Simulation summary

- inverse perovskite Sc3AlC, neutral Va_{C} defect, supercell size: 40 atoms, reference: pure elements: vdW-DF-C09 (remark: doubtful: it includes the strain energy of another functional's geometry) formation energy 2.03 eV
- Se1 Te1 W1 (P63mc), ultrathin sheet, 1 monolayer: HSE06@PBE (remark: doubtful) electron affinity 3.62 eV
- chalcopyrite silver aluminum selenide: PBE0 calculated band gap 2.67 eV [observed: band gap = 2.55 eV]
- C5 Mo4 Ti4 (Cm): r²SCAN density of states within about 0.4 eV of the Fermi level 0.493 states/eV per atom